DFT results

rocksalt ScN (Fm$\bar{3}$m), +1% uniaxial strain along [001]
functional: optB88-vdW
volume: 11.5 Å3/atom
measured: unstrained ScN (Fm-3m): volume 10.94 Å³/atom (diffraction)

ordered Si$_{0.875}$Ge$_{0.125}$ (Cm)
functional: GFN1-xTB (tight binding)
volume: 22.3 Å3/atom

Pb$_2$Si$_6$C$_7$Ge (P3m1)
functional: DFT (PBEsol)
density of states N(E) averaged over approximately E$_F$ ± 0.4 eV: 0.132 states/eV per atom

MoSnS$_2$Se$_2$, free-standing 2D crystal
functional: optB86b-vdW
work function Φ: 5.88 eV

MnCdTe$_2$ (P3m1)
functional: DFT (PBEsol)
remark: not the ground state
minimum optical phonon frequency ω$_{min}$ at the Γ point (imaginary modes negative): 30.91 cm^-1

NbTi$_4$N$_5$ (Immm)
functional: DFT (LDA)
density of states N(E) averaged over approximately E$_F$ ± 0.2 eV: 0.428 states/eV per atom

ordered AlP$_{0.5}$Sb$_{0.5}$ (R3m), -1.6% biaxial strain in the (11-20) plane
functional: DFT (PBEsol)
minimum optical phonon frequency ω$_{min}$ at the Γ point (imaginary modes negative): 63.12 cm^-1

NiPdGeSi (Pm)
functional: DFT (r2SCAN)
density of states N(E) averaged over approximately E$_F$ ± 0.2 eV: 0.281 states/eV per atom

ordered CoGa$_{0.5}$Al$_{0.5}$ (P4/mmm), +0.8% biaxial strain in the (100) plane
functional: DFT (PBEsol)
volume: 11.6 Å3/atom

ordered Si$_{0.5}$Ge$_{0.5}$ (P3m1)
functional: MACE-MPA-0 (machine-learned potential)
remark: without LO-TO splitting
highest phonon wavenumber at q = 0 (without LO–TO splitting): 405 cm^-1
measured: Si0.5Ge0.5 (diamond-type random alloy, Fd-3m): highest zone-centre phonon 490 cm⁻¹ (film, 300 K, Raman scattering)

rutile SnO$_2$ (P4$_2$/mnm)
functional: rigid-ion Morse (force field)
compression modulus: 214 GPa
measured: bulk modulus 203 GPa (polycrystal, ultrasonic)

cubic SnBaO$_3$ (Pm$\bar{3}$m), started as Pmmm
functional: PBE0
computed E$_g$: 3.26 eV
measured: band gap 2.99 eV (cubic perovskite, single crystal, 298 K, indirect, melt-grown, undoped, optical absorption)

PtMoCSn (P3m1), at 12 GPa
functional: DFT (PBEsol)
density of states N(E) averaged over approximately E$_F$ ± 0.2 eV: 0.639 states/eV per atom

BaSr2Ru3O9 (P4/mmm)
functional: MACE-MPA-0 (machine-learned potential)
Voigt–Reuss–Hill shear modulus: 58.67 GPa
Hill Young's modulus E$_H$: 157.5 GPa
elastic stiffness coefficient c$_{11}$: 229.9 GPa
elastic stiffness coefficient c$_{12}$: 135.9 GPa
elastic stiffness coefficient c$_{13}$: 133.6 GPa
elastic stiffness coefficient c$_{33}$: 234.0 GPa

FeMnAs (P$\bar{6}$2m), +2% biaxial strain in the (0001) plane
functional: PET-OMat-S (machine-learned potential)
volume: 13.3 Å3/atom
measured: unstrained FeMnAs (P-62m): volume 13.38 Å³/atom (diffraction)

GeSiCSn (Cm), at 10 GPa
functional: DFT (r2SCAN)
maximum distance from Ge to its first-shell neighbors: 3.057 Å
(V − V$_0$)/V$_0$: -10.85 %

2H-SiC
functional: DFT (LDA)
formation energy per atom: -0.25 eV per atom
measured: SiC (β, cubic, F-43m): formation enthalpy -65.3 kJ/mol (298 K)

CoVSi (F$\bar{4}$3m)
functional: DFT (r2SCAN)
conduction-band effective mass: 0.38 m₀

Be$_4$CdS$_3$Se$_2$ (R3m)
functional: DFT (PBEsol)
conduction-band effective mass: 0.45 m₀

TiO$_2$ (P6$_2$22)
functional: optB88-vdW
computed minimum vertical band gap: 3.442 eV
measured: TiO2 (anatase, I41/amd): smallest direct gap 3.5 eV

CoCu (P-3m1)
functional: DFT (PBE)
density of states N(E) averaged over approximately E$_F$ ± 0.2 eV: 0.554 states/eV per atom
average Fermi velocity: 4.726 10⁵ m/s
electron spin polarization in an energy window around E$_F$: -43.48 %
maximum local spin moment: 1.633 Bohr magnetons
direction-averaged Drude plasma frequency: 6.421 eV
in-plane Drude plasma frequency: 6.695 eV

ordered PtZr$_{0.5}$Ti$_{0.5}$S$_4$, free-standing 2D crystal
functional: LAK
hole effective mass (harmonic mean over directions): 0.657 m₀

VMo$_2$WS$_8$ (P$\bar{6}$m2)
functional: DFT (LDA)
density of states N(E) averaged over approximately E$_F$ ± 0.4 eV: 0.209 states/eV per atom
maximum local spin moment: 0.013 Bohr magnetons

CrCuSe$_2$ (R$\bar{3}$m)
functional: DFT (PBE)
net magnetic moment μ: 0.76 μB per atom